When InGaAl2Sb4 (P-4m2) is calculated with PW91, the theoretical electronic band gap is 0.30 eV.
We ran PET-OMAD-S (machine-learned potential) on L10 PtZn and found that its polycrystalline shear modulus in the Voigt-Reuss-Hill approximation is 67.16 GPa, its Young's modulus (Voigt–Reuss–Hill average) is 179.9 GPa, its C11 is 301.7 GPa, its C12 is 113.5 GPa, its C13 is 155.9 GPa and its C33 is 230.6 GPa.
When yuanjiangite (AuSn) is calculated with r2SCAN (remark: without LO-TO splitting), the ω_max(Γ) is 155 cm-1.
We ran PBE on orthorhombic ScCoSn (Pnma) and found that its largest local spin magnetic moment μ_spin is 0.000 μB.
When trigonal Ge2InSbTe5 (P3m1) is calculated with rev-vdW-DF2, the DOS within ~0.4 eV of EF is 0.329 states/eV per atom.
When trigonal WZrS3Se (P3m1) (at 6 GPa) is calculated with PW91, the DOS within ~0.2 eV of EF is 0.275 states/eV per atom.
We ran PET-OMat-S (machine-learned potential) on orthorhombic Mn7Co (Pmmm) and found that its softest optical mode frequency at q = 0 (negative if unstable) is 60.09 cm-1.
We ran BLYP+SOC on hexagonal ZrWN2 (P-6m2) and found that its DOS within ~0.2 eV of EF is 0.169 states/eV per atom and its average Fermi velocity is 2.486 10⁵ m/s.
As measured, Ga0.5In0.5P (alloy, F-43m) has a band gap of 1.9 eV (295 K). We ran PBE0 on CuAu-ordered Ga0.5In0.5P and found that its theoretical direct band gap is 2.546 eV.
We ran MACE-MPA-0 (machine-learned potential) on AgAuBi2 (Immm) and found that its average volume per atom is 26.4 Å³/atom.
When cubic Ag2InGe (Fm-3m) (on the lattice of Ni2InGe) is calculated with r2SCAN, the DOS within ~0.2 eV of EF is 0.454 states/eV per atom and the average Fermi velocity is 7.960 10⁵ m/s.
When a 2D sheet of Ca2CuO2Br2 (+1.6% biaxial strain in its plane) is calculated with r2SCAN, the workfunction is 5.66 eV.